{"compound": "rhombohedral Cd6BeS3Te4", "space_group": "R3m, rhombohedral", "method": "HSE06", "lattice constant a [Å]": 4.330, "c-axis lattice parameter [Å]": 75.12, "volumetric mass density [g cm⁻³]": 5.268, "average nearest-neighbor distance [Å]": 2.586, "distance from beryllium to the closest atom in its first coordination shell [Å]": 2.425, "longest Be bond length in the first coordination shell [Å]": 2.595}
{"compound": "rhombohedral Ga2Al2BAs5", "space_group": "R3m, rhombohedral", "method": "HSE06", "lattice constant a [Å]": 3.896, "c-axis lattice parameter [Å]": 48.00, "volumetric mass density [g cm⁻³]": 4.571, "average nearest-neighbor distance [Å]": 2.335, "distance from arsenic to the closest atom in its first coordination shell [Å]": 2.065, "longest As bond length in the first coordination shell [Å]": 2.467}
{"compound": "hexagonal PtZn2Ge", "space_group": "P63/mmc, hexagonal", "method": "r²SCAN", "lattice constant a [Å]": 4.295, "c-axis lattice parameter [Å]": 7.966, "volumetric mass density [g cm⁻³]": 10.40, "average nearest-neighbor distance [Å]": 2.545}
{"compound": "orthorhombic CdHg4Se3STe", "space_group": "C2221, orthorhombic", "method": "r²SCAN", "lattice constant a [Å]": 6.222, "length of lattice vector b [Å]": 30.78, "c-axis lattice parameter [Å]": 6.222, "volumetric mass density [g cm⁻³]": 7.310, "average nearest-neighbor distance [Å]": 2.637, "distance from tellurium to the closest atom in its first coordination shell [Å]": 2.812}
{"compound": "rhombohedral Sc2InS", "space_group": "R-3m, rhombohedral", "system": "+3% uniaxial strain along [1-100]", "method": "r²SCAN", "lattice constant a [Å]": 3.648, "c-axis lattice parameter [Å]": 22.42, "volumetric mass density [g cm⁻³]": 4.647, "average nearest-neighbor distance [Å]": 2.681, "distance from sulfur to the closest atom in its first coordination shell [Å]": 2.549, "longest S bond length in the first coordination shell [Å]": 2.571}
{"compound": "orthorhombic CaLa2CoBi", "space_group": "Imma, orthorhombic", "system": "+0.5% biaxial strain in the (001) plane", "method": "r²SCAN", "lattice constant a [Å]": 7.567, "length of lattice vector b [Å]": 10.31, "c-axis lattice parameter [Å]": 7.588, "volumetric mass density [g cm⁻³]": 6.575, "average nearest-neighbor distance [Å]": 2.832, "distance from bismuth to the closest atom in its first coordination shell [Å]": 3.717}
{"compound": "tetragonal Mn4Al4Si3Ge", "space_group": "I4mm, tetragonal", "system": "no spin", "method": "PBEsol", "lattice constant a [Å]": 5.476, "c-axis lattice parameter [Å]": 11.08, "volumetric mass density [g cm⁻³]": 4.845, "average nearest-neighbor distance [Å]": 2.418}
{"compound": "Y4Ag3Zn", "space_group": "P4/mmm", "method": "r²SCAN", "lattice constant a [Å]": 3.608, "c-axis lattice parameter [Å]": 14.44, "volumetric mass density [g cm⁻³]": 6.579, "average nearest-neighbor distance [Å]": 3.118}
{"compound": "CeNiSi", "space_group": "P63/mmc", "method": "r²SCAN", "lattice constant a [Å]": 4.082, "c-axis lattice parameter [Å]": 7.725, "volumetric mass density [g cm⁻³]": 6.760, "average nearest-neighbor distance [Å]": 2.587}
{"compound": "2H-WSe2", "space_group": "P63/mmc, hexagonal", "method": "r2SCAN+rVV10", "lattice constant a [Å]": 3.305, "c-axis lattice parameter [Å]": 13.17, "volumetric mass density [g cm⁻³]": 9.110, "average nearest-neighbor distance [Å]": 2.534, "distance from selenium to the closest atom in its first coordination shell [Å]": 2.534, "longest Se bond length in the first coordination shell [Å]": 2.534, "experiment": "a = 3.277, c = 12.947 Å (X-ray diffraction), density = 9.2 g/cm³ (hexagonal, 298 K)"}
{"compound": "monoclinic Ga3AlN2As2", "space_group": "Pm, monoclinic", "system": "-2% biaxial strain in the (001) plane", "method": "r²SCAN", "lattice constant a [Å]": 4.846, "length of lattice vector b [Å]": 3.521, "c-axis lattice parameter [Å]": 7.396, "volumetric mass density [g cm⁻³]": 5.447, "average nearest-neighbor distance [Å]": 2.042, "distance from arsenic to the closest atom in its first coordination shell [Å]": 2.348}
{"compound": "monoclinic PbSn4HgSe6", "space_group": "P2/m, monoclinic", "system": "+1% biaxial strain in the (010) plane", "method": "r²SCAN", "lattice constant a [Å]": 7.431, "length of lattice vector b [Å]": 4.207, "c-axis lattice parameter [Å]": 10.48, "volumetric mass density [g cm⁻³]": 6.873, "average nearest-neighbor distance [Å]": 2.957, "distance from lead to the closest atom in its first coordination shell [Å]": 3.039}